{"formula": "PdZnF6", "sg": "R-3", "xc": "LDA", "mean atomic volume [Å^3/atom]": 11.3, "lab value": "volume 12.10 Å³/atom (diffraction)"}
{"formula": "rock-salt potassium bromide", "sg": "Fm3̄m", "xc": "PBE", "mean atomic volume [Å^3/atom]": 37.6, "lab value": "volume 35.69 Å³/atom (diffraction)"}
{"formula": "antifluorite Na2S", "sg": "Fm-3m", "case": "+1.5% biaxial strain in the (110) plane", "xc": "PBEsol", "mean atomic volume [Å^3/atom]": 23.3, "lab value": "unstrained Na2S (Fm-3m): volume 23.39 Å³/atom (diffraction)"}
{"formula": "wurtzite indium arsenide", "sg": "P6₃mc", "xc": "PBEsol", "mean atomic volume [Å^3/atom]": 28.2, "lab value": "InAs (F-43m): volume 27.79 Å³/atom (diffraction)"}
{"formula": "tetragonal NiSi₃P₄", "sg": "I4̄2m", "case": "ε_biax = +2% in the (001) plane", "xc": "LDA", "mean atomic volume [Å^3/atom]": 17.3, "lab value": "unstrained NiSi3P4 (I-42m): volume 17.22 Å³/atom (diffraction)"}
{"formula": "Li", "sg": "Fm-3m", "xc": "PBEsol", "mean atomic volume [Å^3/atom]": 20.0, "lab value": "volume 21.35 Å³/atom (diffraction)"}
{"formula": "NaZnF3", "sg": "Pm-3m", "xc": "PBEsol", "mean atomic volume [Å^3/atom]": 12.7, "lab value": "NaZnF3 (Pnma): volume 11.72 Å³/atom (293 K, diffraction)"}
{"formula": "rock-salt NaCl", "sg": "Fm-3m", "case": "at 6 GPa", "xc": "AM05", "mean atomic volume [Å^3/atom]": 19.3, "lab value": "NaCl (Fm-3m) at ambient pressure: volume 21.99 Å³/atom (293 K, diffraction)"}
{"formula": "BaCu2S2", "sg": "I4/mmm", "case": "+1.5% biaxial strain in the (001) plane", "xc": "PET-MAD-S 1.6 (machine-learned potential)", "mean atomic volume [Å^3/atom]": 19.4, "lab value": "unstrained BaCu2S2 (Pnma): volume 19.51 Å³/atom (diffraction)"}
{"formula": "L21 HfCu₂Al", "xc": "LDA", "mean atomic volume [Å^3/atom]": 14.0}
{"formula": "SiC", "sg": "P-6m2", "case": "-1% biaxial strain in the (0001) plane", "xc": "LDA", "mean atomic volume [Å^3/atom]": 13.0, "lab value": "unstrained SiC (R3m): volume 10.35 Å³/atom (diffraction)"}
{"formula": "hexagonal BP (boron phosphide)", "sg": "P6₃/mmc", "xc": "r²SCAN", "mean atomic volume [Å^3/atom]": 10.3, "lab value": "BP (F-43m): volume 11.77 Å³/atom (diffraction)"}
{"formula": "cubic W₃Ru", "sg": "Pm3̄m", "xc": "PBEsol", "mean atomic volume [Å^3/atom]": 15.2}
{"formula": "body-centered tetragonal indium", "case": "uniaxial strain ε = +2.4% along [100]", "xc": "MACE-MPA-0 (machine-learned potential)", "mean atomic volume [Å^3/atom]": 27.3, "lab value": "unstrained In (I4/mmm): volume 26.14 Å³/atom (diffraction)"}
{"formula": "beta-mercury sulfide", "case": "under 3 GPa pressure", "xc": "PBEsol", "mean atomic volume [Å^3/atom]": 24.4, "lab value": "HgS (F-43m) at ambient pressure: volume 25.05 Å³/atom (diffraction)"}
{"formula": "tetragonal ZrVSi₂", "sg": "P4/mmm", "xc": "PBEsol", "mean atomic volume [Å^3/atom]": 16.7}
{"formula": "trigonal Ta₂VTiC₂", "sg": "P3m1", "xc": "MACE-MPA-0 (machine-learned potential)", "mean atomic volume [Å^3/atom]": 13.0}
{"formula": "Ag (silver)", "xc": "PBEsol", "mean atomic volume [Å^3/atom]": 16.6, "lab value": "volume 17.05 Å³/atom (293 K, diffraction)"}
{"formula": "cubic CaCl₂ (calcium chloride)", "sg": "Fm3̄m", "xc": "PET-OMAD-S+D3(BJ) (machine-learned potential)", "mean atomic volume [Å^3/atom]": 23.4, "lab value": "CaCl2 (Pnnm): volume 28.09 Å³/atom (diffraction)"}
{"formula": "cubic Rb₂NaRhF₆", "sg": "Fm3̄m", "xc": "vdW-DF-cx", "mean atomic volume [Å^3/atom]": 15.3, "lab value": "volume 15.31 Å³/atom (diffraction)"}
{"formula": "LiF", "sg": "Fm-3m", "case": "at 12 GPa", "xc": "PET-OMAD-S (machine-learned potential)", "mean atomic volume [Å^3/atom]": 7.1, "lab value": "LiF (Fm-3m) at ambient pressure: volume 8.17 Å³/atom (diffraction)"}
{"formula": "NiAs-type magnesium selenide", "sg": "P6₃/mmc", "xc": "PBE", "mean atomic volume [Å^3/atom]": 20.9}
{"formula": "MgAgSb", "sg": "F-43m", "xc": "LDA", "mean atomic volume [Å^3/atom]": 21.9, "lab value": "MgAgSb (I-4c2): volume 22.27 Å³/atom (diffraction)"}
{"formula": "trigonal SrAlSiH", "sg": "P3m1", "case": "ε_biax = -1.5% in the (0001) plane", "xc": "PBEsol", "mean atomic volume [Å^3/atom]": 18.0}